First-principles data

When VNbWC3 (space group I4mm) (uniaxially strained by +1.5% along [100]) is calculated with r2SCAN, the unit-cell edge length c is 13.03 Å, the D_calc is 9.705 g/cc, the average nearest-neighbor distance is 2.096 Å, the shortest Nb–neighbor distance in the first coordination shell is 2.103 Å, the maximum first-shell bond length around niobium is 2.304 Å and the average transverse strain is -0.403 %.
When Mg2ZnO3 (space group P4/nmm) (uniaxially strained by +1.5% along [100]) is calculated with r2SCAN, the unit-cell edge length c is 12.62 Å, the D_calc is 4.715 g/cc, the average nearest-neighbor distance is 2.091 Å, the shortest Mg–neighbor distance in the first coordination shell is 2.078 Å, the maximum first-shell bond length around magnesium is 2.127 Å and the average transverse strain is -0.328 %.
When yuanjiangite (AuSn) (uniaxially strained by +3% along [1-100]) is calculated with r2SCAN, the unit-cell edge length c is 5.572 Å, the D_calc is 11.34 g/cc, the average nearest-neighbor distance is 2.835 Å, the maximum first-shell bond length around gold is 2.894 Å and the average transverse strain is -1.125 %. As measured, unstrained AuSn (NiAs (B8) type, P63/mmc) has a = 4.323, c = 5.523 Å (powder, X-ray diffraction). As measured, unstrained AuSn (δ, P63/mmc) has a density of 11700 kg/m³.
When KNaCu2Br4 (space group I222) is calculated with r2SCAN (remark: doubtful: two programs disagree under PBEsol), the unit-cell edge length c is 8.266 Å.
We ran r2SCAN+rVV10 on W2O2Cl3F3 (space group Pm) (remark: doubtful: two programs disagree under rVV10) and found that its unit-cell edge length c is 7.127 Å.
When stannite-type Cu2HgSiTe4 (uniaxially strained by +1.6% along [100]) is calculated with r2SCAN, the unit-cell edge length c is 11.77 Å, the D_calc is 6.392 g/cc, the average nearest-neighbor distance is 2.599 Å, the shortest Cu–neighbor distance in the first coordination shell is 2.574 Å, the maximum first-shell bond length around copper is 2.578 Å and the average transverse strain is -0.575 %. Measurements on unstrained Cu2HgSiTe4 (tetragonal, I-42m) find a = 6.092, c = 11.831 Å and a density of 6.5416 g/cm³ (calculated from X-ray cell).
We ran r2SCAN on GaBAs2 (space group R3m) (+0.5% biaxial strain in the (10-10) plane) and found that its unit-cell edge length c is 18.49 Å, its D_calc is 5.231 g/cc, its average nearest-neighbor distance is 2.183 Å, its shortest B–neighbor distance in the first coordination shell is 2.076 Å, its maximum first-shell bond length around boron is 2.240 Å and its strain perpendicular to the (10-10) plane is -0.240 %.
When NaAgTe (space group Cmme) is calculated with PBEsol (remark: doubtful), the unit-cell edge length c is 4.924 Å.
When Na3TaSe4 (space group I-42m) is calculated with r2SCAN (remark: doubtful: two programs disagree under PBEsol), the unit-cell edge length c is 12.31 Å.
When PtPd3Mn4 (space group I4/mmm) (uniaxially strained by -2.4% along [100]) is calculated with r2SCAN, the unit-cell edge length c is 14.40 Å, the D_calc is 10.35 g/cc, the average nearest-neighbor distance is 2.685 Å, the shortest Mn–neighbor distance in the first coordination shell is 2.684 Å, the maximum first-shell bond length around manganese is 2.861 Å and the average transverse strain is 0.818 %.
We ran HSE06+D3 on solid hydrogen peroxide (HO) and found that its unit-cell edge length c is 7.624 Å, its D_calc is 1.827 g/cc, its average nearest-neighbor distance is 0.992 Å, its shortest H–neighbor distance in the first coordination shell is 0.992 Å and its maximum first-shell bond length around hydrogen is 0.992 Å. Measurements on it find a = 4.016, c = 7.855 Å (single crystal, 110 K, X-ray diffraction) and a density of 1.6434 g/cm³ (solid, 268.7 K).
When alpha-Pt2Si ((100) in-plane biaxial strain of +2.4%) is calculated with r2SCAN, the unit-cell edge length c is 6.108 Å, the D_calc is 14.72 g/cc, the average nearest-neighbor distance is 2.460 Å, the shortest Si–neighbor distance in the first coordination shell is 2.460 Å, the maximum first-shell bond length around silicon is 2.520 Å and the strain perpendicular to the (100) plane is -2.908 %. In experiments on unstrained Pt2Si (α, ZrH2 type, I4/mmm), the density is 15.196 g/cm³ (at 34 at.% Si, X-ray density). In experiments on unstrained Pt2Si (I4/mmm), a = 3.948, c = 5.963 Å (diffraction).
We ran HSE06 on TlCdRhCl6 (space group P312) ((10-10) in-plane biaxial strain of +1%) and found that its unit-cell edge length c is 7.178 Å, its D_calc is 3.936 g/cc, its average nearest-neighbor distance is 2.479 Å, its shortest Tl–neighbor distance in the first coordination shell is 3.255 Å, its maximum first-shell bond length around thallium is 3.291 Å and its strain perpendicular to the (10-10) plane is -0.816 %.
When NH4I (space group Imm2) is calculated with r2SCAN (remark: doubtful: two programs disagree under PBEsol), the unit-cell edge length c is 5.050 Å.
We ran r2SCAN on Zn4As2IBr (space group I-4) ((100) in-plane biaxial strain of -0.8%) and found that its unit-cell edge length c is 11.80 Å, its D_calc is 4.939 g/cc, its average nearest-neighbor distance is 2.472 Å, its shortest I–neighbor distance in the first coordination shell is 2.834 Å, its maximum first-shell bond length around iodine is 2.838 Å and its strain perpendicular to the (100) plane is 0.965 %.
When NaInGeF6 (space group P312) is calculated with r2SCAN (remark: doubtful: two programs disagree under PBEsol), the unit-cell edge length c is 5.602 Å.
When corundum V2O3 ((10-10) in-plane biaxial strain of -1%) is calculated with PBEsol, the unit-cell edge length c is 14.09 Å, the D_calc is 5.367 g/cc, the average nearest-neighbor distance is 1.936 Å, the shortest O–neighbor distance in the first coordination shell is 1.936 Å, the maximum first-shell bond length around oxygen is 2.009 Å and the strain perpendicular to the (10-10) plane is 1.077 %. Experimentally, unstrained V2O3 (R-3c) has a = 4.942, c = 14.016 Å (diffraction). Experimentally, unstrained V2O3 (corundum, R-3c) has a density of 4.87 g/cm³ (given as specific gravity).
When HgZn3Se2Te2 (space group R3m) (uniaxially strained by -1% along [1-100]) is calculated with r2SCAN, the unit-cell edge length c is 42.11 Å, the D_calc is 6.200 g/cc, the average nearest-neighbor distance is 2.547 Å, the shortest Se–neighbor distance in the first coordination shell is 2.449 Å, the maximum first-shell bond length around selenium is 2.633 Å and the average transverse strain is 0.309 %.
When MgCeSn (space group I4/mmm) ((100) in-plane biaxial strain of +3%) is calculated with PBEsol, the unit-cell edge length c is 16.58 Å, the D_calc is 5.752 g/cc, the average nearest-neighbor distance is 3.131 Å, the shortest Sn–neighbor distance in the first coordination shell is 3.082 Å, the maximum first-shell bond length around tin is 3.296 Å and the strain perpendicular to the (100) plane is -2.257 %.
When AuGaSe2 (space group P42/m) (-1% biaxial strain in the (110) plane) is calculated with HSE06, the unit-cell edge length c is 6.332 Å, the D_calc is 5.203 g/cc, the average nearest-neighbor distance is 2.429 Å, the shortest Se–neighbor distance in the first coordination shell is 2.423 Å and the maximum first-shell bond length around selenium is 2.443 Å.
When MgWRh2 (space group P4/mmm) ((100) in-plane biaxial strain of +4.5%) is calculated with r2SCAN, the unit-cell edge length c is 7.470 Å, the D_calc is 10.92 g/cc, the average nearest-neighbor distance is 2.728 Å, the shortest W–neighbor distance in the first coordination shell is 2.702 Å, the maximum first-shell bond length around tungsten is 3.003 Å and the strain perpendicular to the (100) plane is -2.400 %.
When Rb2KTeH (space group P4/mmm) (uniaxially strained by +2% along [100]) is calculated with r2SCAN, the unit-cell edge length c is 5.428 Å, the D_calc is 3.283 g/cc, the average nearest-neighbor distance is 2.986 Å, the shortest H–neighbor distance in the first coordination shell is 2.714 Å, the maximum first-shell bond length around hydrogen is 2.838 Å and the average transverse strain is -0.248 %.
We ran r2SCAN on HfTiO4 (space group I-4m2) (remark: doubtful: two programs disagree under PBEsol) and found that its unit-cell edge length c is 10.08 Å.
When Cd3Hg2SeTe4 (space group R3m) ((10-10) in-plane biaxial strain of -2.4%) is calculated with r2SCAN, the unit-cell edge length c is 54.68 Å, the D_calc is 6.635 g/cc, the average nearest-neighbor distance is 2.768 Å, the shortest Cd–neighbor distance in the first coordination shell is 2.713 Å, the maximum first-shell bond length around cadmium is 2.820 Å and the strain perpendicular to the (10-10) plane is 2.503 %.